{"compound": "CaIrO3-type MgGeO3", "method": "DFT (r2SCAN)", "ratio of the lattice thermal conductivity in r2SCAN at 300 K in the best direction to that in the worst": 2.7, "lattice thermal conductivity in r2SCAN at 300 K in the worst direction [W/(m K)]": 3.20, "mean width of the phonons, as a share of their frequency, at 300 K by the Boltzmann equation in r2SCAN [%]": 5.1, "lattice thermal conductivity in its best direction at 300 K by the Boltzmann equation in r2SCAN [W/(m K)]": 8.78, "free path beyond which half of the heat is carried at 300 K by the Boltzmann equation in r2SCAN [nm]": 6.5, "mean lattice thermal conductivity with one isotope of each element at 300 K by the Boltzmann equation in r2SCAN [W/(m K)]": 6.06}
{"compound": "hexagonal LiSrP", "space_group": "P-6m2", "method": "r2SCAN, static, by perturbation theory", "powder's static d [pm/V]": 0.63, "largest static d for like polarisations [pm/V]": 0.92}
{"compound": "triclinic AgCdScI6", "space_group": "P1", "method": "hybrid DFT (HSE06)", "calculated band gap [eV]": 2.90}
{"compound": "hexagonal Zr2GaN", "space_group": "P6_3/mmc", "method": "DFT (r2SCAN)", "volume [Å³ per atom]": 16.1}
{"compound": "InTe", "space_group": "R3m", "expt.": "InTe (tetragonal TlSe-type, I4/mcm): band gap = 0.4 eV (77 K, scanning tunnelling spectroscopy)", "method": "hybrid DFT (HSE06)", "calculated least direct gap [eV]": 1.10}
{"compound": "hexagonal Ti3Ir2Ga3", "space_group": "P-62m", "method": "DFT (r2SCAN)", "volume [Å³ per atom]": 15.7}
{"compound": "monoclinic CaZr2S4", "space_group": "C2/m", "method": "DFT (r2SCAN)", "energy of formation [eV per atom]": -1.99}
{"compound": "Zr6RuSb2", "space_group": "I4/mmm", "method": "DFT (r2SCAN)", "calculated band gap [eV]": 0.00}